DFT results

crystal	symmetry	system	method	remark	result	experiment
InGaSSe	P3m1	+3.6% biaxial strain in the (0001) plane	GW (G0W0@PBE)	-	calculated band gap 0.00 eV	-
AgCu2Al	F-43m	at 6 GPa	EAM (force field)	-	volume 13.8 Å³/atom	-
TaZrN	P4/nmm	on the lattice of TaMoN	DFT (PBE)	-	calculated band gap 0.00 eV	-
BiMnO2F2	C2/c, monoclinic	-	r2SCAN meta-GGA	-	magnetic moment 0.67 μB/atom	-
lead germanide (PbGe)	F-43m, cubic	-	PET-OMAD-S (machine-learned potential)	-	volume 31.6 Å³/atom	-
Zn8Se7Te	R3m, rhombohedral	-	DFT-LDA	-	electron effective mass 0.09 m_e	-
intermetallic CaMg2Bi2	P-3m1, trigonal	(0001) biaxial strain, ε = +0.5%	PBE+D3(BJ)	-	electron effective mass 0.05 m_e	-
molybdenum phosphide	P-6m2, hexagonal	under uniaxial strain of -3% in the [11-20] direction, other dimensions fixed	DFT (PBEsol)	-	lowest optical phonon at the zone centre (negative if imaginary) 424.5 cm⁻¹	-
ZrSi3O8	P3, trigonal	at a pressure of 1.5 GPa	r2SCAN meta-GGA	-	lattice constant a 5.135 Å; lattice constant c 9.134 Å; density 2.417 g/cm³; mean distance to the nearest neighbour 1.637 Å; mean distance from the Zr site to its 4 nearest neighbours 1.950 Å	-
intermetallic La2IrSn4	Amm2, orthorhombic	-	DFT (PBEsol)	-	density of states within about 0.2 eV of the Fermi level 0.563 states/eV per atom	-
HfCo6Ge6	P6/mmm	-	DFT-LDA	-	volume 12.5 Å³/atom	-
NiAs-type manganese selenide	-	-	r2SCAN meta-GGA	-	largest spin moment on one atom 4.320 μB	-
NaLi2Sc3N3Cl3	Cm, monoclinic	+2.4% equibiaxial strain in (010), other strain components zero	r2SCAN+rVV10	-	energy relative to the unstrained cell 8.070 meV/atom; mean in-plane stress, positive in tension 3.442 GPa	-
nickel vanadium nitride (Ni2V2N)	P4/mmm, tetragonal	-	DFT-LDA	-	calculated band gap 0.00 eV	-
CuPt-ordered GaAlAs2	R3m	-3% uniaxial strain along [0001]	DFT (PBEsol)	-	lowest optical phonon at the zone centre (negative if imaginary) 58.35 cm⁻¹	-
intermetallic TaNbW2	C2/m, monoclinic	67% unlike-species pairs, C2/m ordering	SCAN	-	density of states within about 0.4 eV of the Fermi level 0.668 states/eV per atom	-
monoclinic lithium metavanadate	-	-	DFT (PBE)	-	calculated smallest direct gap 3.174 eV	band gap 3.1 eV (powder, 295 K, diffuse reflectance)
ThSbTe	P4/nmm, tetragonal	(100) biaxial strain, ε = +1%	SevenNet-0 (machine-learned potential)	-	volume 30.4 Å³/atom	-
GaBN2	P-4m2	-	AM05	-	volume 8.4 Å³/atom	-
C14 Laves phase TiFe2	-	+3% [11-20] uniaxial strain	r2SCAN meta-GGA	doubtful	density of states within about 0.4 eV of the Fermi level 0.677 states/eV per atom; spin polarisation near the Fermi level -13.81 %; largest spin moment on one atom 2.226 μB	TiFe2 (P63/mmc): ordered moment 1.4 μB (for Fe, the largest, on the 6h site, at 4 K)
Ga4AlAsPSb3	Cm, monoclinic	-1.5% [001] uniaxial strain	DFT (PBE)	-	volume 26.4 Å³/atom	-
fcc iridium	Fm-3m, cubic	-	DFT (PBE)	-	elastic constant C44 257.9 GPa; Poisson's ratio (Hill average) 0.237; longitudinal speed of sound in a polycrystal 5.424 km/s; transverse speed of sound in a polycrystal 3.185 km/s; elastic Debye temperature 430.7 K	C44 256 GPa (fcc, 298 K), Poisson's ratio 0.26 (fcc, 298 K, annealed), longitudinal speed of sound 5.38 km/s (298 K), transverse speed of sound 3050 m/s, or 3.05 km/s (fcc), Debye temperature 420 K (low-temperature value)
cubic elpasolite Rb2KVF6	-	-3.6% [111] uniaxial strain	DFT (PBE)	-	density of states within about 0.2 eV of the Fermi level 0.739 states/eV per atom; spin polarisation near the Fermi level 100 %; largest spin moment on one atom 1.638 μB; energy relative to the unstrained cell 1.790 meV/atom; uniaxial stress, positive in tension -1.076 GPa	-
hafnium zirconium oxide (HfZr3O8)	P-4m2, tetragonal	-2.4% [001] uniaxial strain	HSE06@PBE	-	calculated band gap 5.93 eV	-